Computed values

In experiments on unstrained LiAsO3 (R-3), the volume is 9.48 Å³/atom (diffraction). At the SevenNet-0 (machine-learned potential) level, lithium metaarsenate (LiAsO3) [R-3c, no. 167] (biaxial ε∥ = +1%, (0001) plane) shows a volume of 11.9 Å³ per atom.

At the r²SCAN level, Y2AlBN4 [Cm, no. 8] shows a volume of 13.2 Å³ per atom.

When unstrained CaCl2 (Pnnm) is measured, the volume is 28.09 Å³/atom (diffraction). At the PET-OMAD-S (machine-learned potential) level, hydrophilite (calcium chloride) (biaxial ε∥ = +1.2%, (010) plane) shows a volume of 27.8 Å³ per atom.

At the GGA-PBEsol level, Zr2CN [R-3m, no. 166] shows a volume of 12.3 Å³ per atom.

According to GGA-PBEsol, CuPt-ordered InP0.5As0.5 [R3m, no. 160] has a volume of 26.8 Å³ per atom.

According to GGA-PBE, ordered Ga0.5Al0.5Sb [R3m, no. 160] has a volume of 30.2 Å³ per atom.

At the PBE+D3 level, ordered Mg0.5Zn0.5O [R3m, no. 160] (biaxial ε∥ = +1.6%, (0001) plane) shows a volume of 12.5 Å³ per atom.

According to Stillinger-Weber (force field), Zn7S4Se3 [R3m, no. 160] (R3m chemical order, 43% hetero-pairs) has a volume of 21.2 Å³ per atom.

According to GGA-PBE, TiNbAl6 [C2/m, no. 12] has a volume of 15.9 Å³ per atom.

According to LDA, Tl5Bi3 [I4/mcm, no. 140] has a volume of 29.1 Å³ per atom.

According to PET-MAD-S 1.6 (machine-learned potential), Sr2TiNbO6 [P4/mmm, no. 123] (biaxial ε∥ = +2.4%, (100) plane) has a volume of 13.0 Å³ per atom.

According to GGA-PBEsol, BaAl2ZrO6 [R32] has a volume of 10.8 Å³ per atom.

When Au (Fm-3m) is measured, the volume is 16.96 Å³/atom (diffraction). At the PW91 level, fcc gold shows a volume of 18.2 Å³ per atom.

At the LDA level, In2GaSe2S2 [P3m1, no. 156] (under an applied pressure of 8 GPa) shows a volume of 21.5 Å³ per atom.

According to EAM (force field), TiPtCuAl3 [Amm2, no. 38] (under an applied pressure of 1.5 GPa) (remark: doubtful: it relaxed to a cell whose proportions differ from the given one's by over 8%) has a volume of 15.1 Å³ per atom.

At the PET-OMat-S (machine-learned potential) level, IrNi2Cu2 [R-3m] shows a volume of 12.2 Å³ per atom.

Experimentally, unstrained SnS (Pnma) has a volume of 24.19 Å³/atom (diffraction). At the GGA-PBEsol level, SnS [Pnma] (+1% uniaxial strain along [001]) shows a volume of 23.5 Å³ per atom.

At the PET-OMat-S (machine-learned potential) level, Pd2InSb [P4/mmm, no. 123] shows a volume of 18.9 Å³ per atom.

As measured, Li2MgTl (Fm-3m) has a volume of 19.68 Å³/atom (diffraction). At the SCAN level, Li2MgTl [Fm-3m, no. 225] shows a volume of 18.0 Å³ per atom.

According to PET-OMat-S (machine-learned potential), CdZn2O3 [Cm, no. 8] has a volume of 13.8 Å³ per atom.

According to GFN1-xTB (tight binding), ordered Ga0.5Al0.5As [P3m1, no. 156] has a volume of 22.8 Å³ per atom.

According to PET-OMAD-S (machine-learned potential), ordered W0.5Mo0.5O3 [Amm2, no. 38] has a volume of 14.0 Å³ per atom.

At the GGA-PBEsol level, HfZrSe4 [Cmmm] shows a volume of 25.6 Å³ per atom.

Experimentally, BaAgBi (P63/mmc) at ambient pressure has a volume of 32.39 Å³/atom (diffraction). At the GGA-PBEsol level, BaAgBi [P6_3/mmc, no. 194] (under an applied pressure of 0.5 GPa) shows a volume of 31.6 Å³ per atom.